Computed values

NbLaO4 [I41/a, tetragonal], (001) surface, 8.8 Å slab / rev-vdW-DF2 / E_vac − E_VBM 7.08 eV
WMoSi4 [C2/m] / r²SCAN / enthalpy of formation -0.39 eV per atom
ScGaO3 [C2/m, monoclinic], (001) surface, 11.7 Å slab / r²SCAN / EA 3.92 eV
Ga6Te4SeS [Cm] / r²SCAN+D3(BJ) / mean nearest-neighbour (NN) distance of selenium for a coordination number of 3 2.493 Å / mean nearest-neighbour (NN) distance of sulfur for a coordination number of 3 2.389 Å
MgCdZn2Si2O8 [C2] / LDA (remark: doubtful) / directionally averaged hole effective mass (harmonic mean) 2.821 m_e
SnGe3S6Se2 [R-3m, rhombohedral] / LDA / bulk modulus 52 GPa
Pt2Si [P31m, trigonal], germanium atom occupying a silicon lattice site (Ge_Si) (9-fold site), site fraction 1/9 / PBEsol / substitution energy E_sub 1.05 eV
ordered W0.6Mo0.4Si2 [Fmmm, orthorhombic], (001) surface, 11.4 Å slab / PBE / average distance from each atom to its closest neighbor 2.550 Å / height difference between the highest and lowest nuclei in the film 9.178 Å / shortest nearest-neighbor distance 2.514 Å
ordered Ga0.5Al0.5Te [P3m1, trigonal] / LDA / directionally averaged hole effective mass (harmonic mean) 0.223 m_e
Sn2Au [I4/mmm, tetragonal] / rev-vdW-DF2 / atomic volume 25.2 Å3/atom [measured: Sn2Au (Pbca): volume = 23.88 Å³/atom (diffraction)]
CsScCl3 [P63/mmc], neutral Sc vacancy, 30-atom cell, from the pure elements / PET-OMAD-S (machine-learned potential) / ΔE_f -0.20 eV
TaCrO4 [Cmmm, orthorhombic], (100) surface, 6.5 Å slab / PBEsol / net spin moment 0.45 Bohr magnetons per atom